Task: estimate the r2SCAN result for InAs (F-43m) with C on 1.56% of the As sites (2.8×10²⁰ cm⁻³) (periodic array of neutral dopants, at the undoped r2SCAN+rVV10 lattice, no spin-orbit coupling) (remark: the same calculation in HSE06 missed its lab check).
Answer: Burstein–Moss shift ΔEBM (undoped host, rigid bands, same hole concentration) 0.247 eV, rigid-band m*_opt of the dopant-free host at matched hole concentration 0.468 mₑ and unscreened plasma energy of the undoped host in the rigid-band approximation at the same hole concentration 0.904 eV

Task: estimate the r2SCAN+rVV10 result for SiMe2Cl2 adsorbed on β-Si3N4(0001) with 6.0 NH2 and 6.0 NH per nm² (coverage 0.67 per nm², intact).
Answer: surface distortion energy 0.01 eV, adsorbate strain energy (distortion/interaction analysis) 0.01 eV, adsorbate-surface interaction energy E_int at the adsorbed geometry -0.46 eV and E_ads,nl (nonlocal dispersion part of the adsorption energy) -0.27 eV

Q: What does r2SCAN+rVV10 give for MgO in the B1 (NaCl) phase ((111) film clamped to the lattice of VN, space group R-3m, pseudocubic axes a ≤ b ≤ c) (remark: not checked against measurements)?
A: The unit-cell dimension a is 4.137 Å, the b is 4.137 Å, the c lattice parameter is 4.137 Å, the V_cell/Z is 17.69 Å^3 and the maximum deviation of the cell angles from 90° is 1.1 deg.

Q: What does PBEsol give for B2 LuAu (Pm-3m)?
A: The unit cell dimension a is 3.478 Å.
When LuAu (Pm-3m) is measured, a = 3.495 Å (diffraction).

Task: estimate the r2SCAN+rVV10 result for the etch step (*Si)(*SiH)2SiH + HF(g) → (*Si)(*SiH)2SiF + H2(g) (HF replacing H) on Si(110) with a single hydrogen atom chemisorbed on each first-layer silicon atom (1.25 nm² cell) (remark: this method missed its lab check on barriers).
Answer: activation energy Ea with respect to the adsorbed reactant state 1.36 eV, TS energy relative to isolated reactants 1.23 eV and Ea,rev (from adsorbed products) 2.26 eV

Q: What does rev-vdW-DF2 give for on Mo(321), the step Mo(cyclo-CCHCHCHCHCH)(a) → Mo(a) + cyclo-CCHCHCHCHCH(a) (remark: this method missed its lab check; the barrier may be far too high, as the path may not begin at the reactant's lowest pose)?
A: The Ea from the adsorbed reactant is 1.35 eV.

Q: What does r2SCAN+rVV10 give for one Ir atom on an unsupported 1H-MoS2 monolayer in which a single Mo is replaced with Nb (at the transition state for passing through)?
A: The atom–sheet distance, measured from the sheet's mid-plane is 0.37 Å, the net atomic charge of Ir from Bader analysis is -0.03 e, the Hirshfeld moment on Ir is 0.00 μ_B, the spin moment of the whole cell (N↑ − N↓) is 0 μ_B, the minimum Ir–S distance is 2.25 Å and the minimum Ir–Mo distance is 2.35 Å.

Task: estimate the rev-vdW-DF2 result for F adatom on Rh(111) precovered with 6.0 N atoms per nm² (1.01 nm² cell) (remark: this method missed its lab check on clean surfaces; the layer has a lower arrangement that the search missed).
Answer: adsorption energy (negative values indicate binding) -3.54 eV and adsorption energy relative to that on the clean surface (positive = destabilized) 0.23 eV

Task: estimate the r2SCAN+rVV10 result for bis(ethylcyclopentadienyl)ruthenium adsorbed on a full inhibitor layer of 3-hexyne (bound by hexyne → C6H9* + ½ H2; 3.2 per nm²) on bare (0001) face of ruthenium (1.57 nm² cell).
Answer: shortest intermolecular H···H contact (molecule to inhibitor) 2.15 Å, height of the precursor Ru atom above the topmost heavy atom of the undisturbed layer 2.7 Å and net Bader charge of the adsorbed molecule 0.01 e

Task: estimate the rev-vdW-DF2//r2SCAN+rVV10 result for the etch step (*Ge)(*GeH)(*Si)SiH + Cl2(g) → (*Ge)(*Si)SiHCl + *GeHCl (Cl2 breaking the Si-Ge dimer bond) on Si0.5Ge0.5(100) (2×1) reconstruction with one H on each atom of the dimers (at a site where one Si atom starts bonded to H at 1.49, Si at 2.36, Ge at 2.40, Ge at 2.45 Å, 1.22 nm² cell) (remark: r2SCAN+rVV10 missed its lab check on barriers; a lower path may exist; one random arrangement of the alloy).
Answer: energy barrier from the adsorbed state 0.18 eV, transition state energy with respect to the separated reactants -0.08 eV, reverse activation energy 2.95 eV and overall energy barrier (largest energy rise from any state to any later state) 0.18 eV

Q: What does rev-vdW-DF2 give for the reaction 1/2 [RhCl(CO)2]2(g) + 1/2 [AlCl3]2(g) + 2 H2(g) → RhAl(s) + 2 CO(g) + 4 HCl(g) (remark: this method missed its lab check, putting depositions too far uphill)?
A: The electronic reaction energy ΔEr is 3.09 eV, the reaction free energy at 200 °C with each gas at 1 bar is 0.92 eV, the reaction free energy at 300 °C with each gas at 1 bar is 0.50 eV and the reaction free energy at 400 °C with each gas at 1 bar is 0.08 eV.

Task: estimate the ωB97M(2)//PBE0-D3(BJ) result for the gas-phase reaction ZnH(OiPr) → Zn + iPrOH (remark: not checked against measurements).
Answer: heat of reaction at 298 K (ΔH, negative if exothermic) 32.6 kJ mol⁻¹

Q: What does RPBE+D4 give for Cl substituting for Cu at the coincidence interface of Al-terminated θ-CuAl2(001) with two sheets of graphene (one solute atom per 1.08 nm², matched at 3:20 surface cells, rotated by 15°, graphene strained by 3.5% and -0.4%) (remark: the same calculation in r2SCAN missed its lab check; an idealized interface, with no sites tried inside the graphene)?
A: The Rice-Wang ΔW_sep per solute, solute retained on the cleaved CuAl2 surface (< 0 embrittling) is -0.65 eV.

Task: estimate the r2SCAN result for a regular Al-O bond near the interface of Al2O3 on Al0.25Ga0.75N(0001) (1.6 Å into the amorphous Al2O3 from interface 1, the Ga face, (0001), of Al0.25Ga0.75N against Al2O3, total charge 0, reaction: Al-O + H2 → Al-H + H-O) (remark: one path at one site in one model; the end is hardly a minimum; not checked against measurements).
Answer: final-state energy relative to the isolated neutral site and gas-phase H2 2.12 eV

Task: estimate the LAK on r2SCAN geometries result for a Zn atom (bonded to 4 O at 1.90 to 2.19 Å) in amorphous In-Zn mixed oxide with a molar In-to-Zn ratio of 1:1 (defect-free, quenched sample 2) (remark: such values missed their lab check; a learned potential made the glass; the sign means little, as η is near 1).
Answer: ⁶⁷Zn quadrupole coupling constant (C_Q) 31.1 MHz

Task: estimate the PBEsol ΔSCF on r2SCAN geometries result for the As–Ge complex (As_Si–Ge_Si) in alpha-quartz silica (charge -1, atom: As with 4 O at 1.80 to 1.98 Å, part of the defect) (remark: such values missed their lab check).
Answer: As 3d core-level shift with respect to As_Si in the +1 charge state -4.61 eV